{"compound": "MgGeP2", "space_group": "I-42d", "method": "PBE", "lattice parameter a [Å]": 5.801, "unit-cell edge length c [Å]": 10.76}
{"compound": "rhombohedral LaGaO3", "space_group": "R-3c", "method": "PBE", "lattice parameter a [Å]": 5.597, "unit-cell edge length c [Å]": 13.46, "measured": "a = 5.543, c = 13.433 Å (diffraction)"}
{"compound": "Ge3 Si2 Sn1", "space_group": "Imm2, #44", "method": "r²SCAN", "lattice parameter a [Å]": 4.046, "length of lattice vector b [Å]": 12.14, "unit-cell edge length c [Å]": 5.737, "ρ [g/cm³]": 4.629, "avg. NN distance rNN [Å]": 2.432, "smallest separation between two non-hydrogen atoms [Å]": 2.397}
{"compound": "Al2 Ni1", "space_group": "Immm, #71", "method": "PBE", "lattice parameter a [Å]": 3.108, "length of lattice vector b [Å]": 3.263, "unit-cell edge length c [Å]": 7.995, "ρ [g/cm³]": 4.614, "avg. NN distance rNN [Å]": 2.551, "minimum distance between any two atoms [Å]": 2.534}
{"compound": "α-Ge3N4", "system": "C_{N} center (site 3 of 4), 1 in every 16 substituted", "method": "r²SCAN", "lattice parameter a [Å]": 8.296, "unit-cell edge length c [Å]": 5.902, "average nearest-neighbor distance at the 3-coordinate dopant site [Å]": 1.903, "relative change in volume per atom [%]": 1.009}
{"compound": "ordered GaP0.75As0.25", "space_group": "Cm, #8", "system": "Si_{P} center (site 1 of 3), 16.7% Si-doped", "method": "PBE", "lattice parameter a [Å]": 13.21, "length of lattice vector b [Å]": 3.945, "unit-cell edge length c [Å]": 6.784, "average nearest-neighbor distance at the 4-coordinate dopant site [Å]": 2.405, "relative change in volume per atom [%]": 1.058}
{"compound": "N3 Ti2 Zr1", "space_group": "C2/m, #12", "system": "Hf_{Ti} center, 1 in every 10 substituted", "method": "PBE", "lattice parameter a [Å]": 5.395, "length of lattice vector b [Å]": 9.343, "unit-cell edge length c [Å]": 3.110, "average nearest-neighbor distance at the 6-coordinate dopant site [Å]": 2.210, "relative change in volume per atom [%]": 1.429}
{"compound": "Bi2 O2 Te1", "system": "thin film exposing the (101) face, with a thickness of about 8 Å, orientation given in the ordered crystal's own axes", "method": "PBEsol", "lattice parameter a [Å]": 3.967, "length of lattice vector b [Å]": 13.23, "avg. NN distance rNN [Å]": 2.350, "thickness between the outermost atoms [Å]": 5.853}
{"compound": "C1 Fe1 O2 Sr1", "space_group": "P4/mmm, #123", "system": "N_{C} center, 16.7% N-doped", "method": "PBEsol", "lattice parameter a [Å]": 3.967, "unit-cell edge length c [Å]": 3.596, "average nearest-neighbor distance at the 2-coordinate dopant site [Å]": 1.786, "relative change in volume per atom [%]": -0.618}
{"compound": "trigonal Te", "space_group": "P3221", "method": "r²SCAN", "lattice parameter a [Å]": 4.620, "unit-cell edge length c [Å]": 5.906, "measured": "a = 4.45, c = 5.95 Å (hexagonal, helical chains, 295 K)"}
{"compound": "Cd1 Hg5 S5 Se1", "space_group": "P3m1, #156", "method": "PBEsol", "lattice parameter a [Å]": 4.188, "unit-cell edge length c [Å]": 20.53}
{"compound": "TaMoS3Te", "space_group": "P3m1", "method": "r2SCAN+D3(BJ)", "lattice parameter a [Å]": 3.335, "unit-cell edge length c [Å]": 12.62}